Calculated properties

With r2SCAN0, we obtain for rhombohedral CdZnAsI [#160] a computed Eg (direct) of 1.399 eV.
Calculations on alpha-SnSe (+3.6% shear strain between [001] and [100]) with GW (G₀W₀@PBE) (remark: doubtful) yield a computed band gap of 0.88 eV. In the lab, unstrained SnSe (Pnma) shows a band gap of 0.88 eV (polycrystal, 95% dense, UV-Vis-NIR reflectance).
Calculations on tetragonal HfSnO₄ [#115] with revPBE (remark: doubtful: it includes the strain energy of another functional's geometry) yield a formation energy from the elements of -2.26 eV per atom.
Calculations on orthorhombic Ti₂NbCN₂ [#44] (on the lattice of Zr2NbCN2) with PBEsol yield a DOS within ~0.2 eV of EF of 0.435 states/eV per atom.
With PBEsol, we obtain for rhombohedral InCu₃O₂ [#166] (at 7.5 GPa) a DOS within ~0.2 eV of EF of 0.127 states/eV per atom.
Calculations on trigonal Hf₃Nb₃C₄ [#156] (at 5 GPa) with PBEsol yield a mean atomic volume of 13.6 Å³ per atom.
With PBEsol, we obtain for hexagonal InAl₂N₃ [#186] (+3.38% shear strain between [1-100] and [0001]) a mean nearest-neighbour distance of 1.923 Å, a minimum distance from N to its nearest neighbors of 1.870 Å and a longest N–neighbour distance in the first coordination sphere of 2.184 Å.
With LDA, we obtain for orthorhombic HfSiC₂ [#25] a DOS within ~0.2 eV of EF of 0.354 states/eV per atom and a Fermi velocity averaged over the Fermi surface of 6.143 10⁵ m/s.
Calculations on tetragonal Li₂CrFeO₄ [#119] with PBE yield a density of 4.325 g/cm3, a mean nearest-neighbour distance of 2.008 Å, a lattice parameter along the a axis of 4.025 Å, a length of lattice vector c of 8.803 Å and an average of the 6 shortest interatomic distances from the Cr site of 2.008 Å.
Calculations on orthorhombic Zr₂MoN₃ [#71] (at 12 GPa) with PBEsol yield a DOS within ~0.2 eV of EF of 0.401 states/eV per atom.
Calculations on orthorhombic PbSi₃C₂Ge₂ [#35] (-1% uniaxial strain along [001]) with GFN1-xTB (tight binding) yield a DOS within ~0.2 eV of EF of 0.257 states/eV per atom, an energy difference ΔE with respect to the unstrained lattice of 0.695 meV/atom and a uniaxial stress (+ tensile, − compressive) of -1.099 GPa.
Calculations on orthorhombic MnFe₂Co [#47] (-1.5% uniaxial strain along [100]) with PBE yield a longest Mn–neighbour distance in the first coordination sphere of 2.453 Å and a mean transverse strain ε_trans of 0.554 %.
With PBEsol, we obtain for monoclinic Na₄RuIrO₆ [#5] (+1.5% uniaxial strain along [100], other dimensions held) a net spin moment of 0.25 μB/atom.
Calculations on zincblende CdS with r2SCAN yield a density of 4.740 g/cm3, a mean nearest-neighbour distance of 2.543 Å, a lattice parameter along the a axis of 5.872 Å and an average of the 4 shortest interatomic distances from the S site of 2.543 Å. Experimentally, it has a density of 4.82 g/cm³ (cubic) and a = 5.832 Å (cubic, 300 K).
Calculations on wurtzite InN [#186] with PW91 yield an elastic modulus C44 of 46.48 GPa, a Poisson's ratio (Voigt–Reuss–Hill average) of 0.312, an empirically predicted hardness HV of 7.942 GPa, a polycrystalline P-wave velocity of 5.380 km s⁻¹, a speed of sound (shear waves, polycrystal) of 2.812 km s⁻¹ and a Debye temperature derived from elastic moduli of 371.1 K. When it is measured, the Vickers hardness is 11.2 GPa and the Debye temperature is 660 K (wurtzite, calorimetric, calorimetry). When InN (P63mc) is measured, the C44 is 55 GPa (film, grazing-incidence inelastic x-ray scattering).
With PBEsol, we obtain for rock-salt GeSe [Fm-3m] a mean atomic volume of 21.5 Å³ per atom. As measured, GeSe (Pnma) has a volume of 22.57 Å³/atom (diffraction).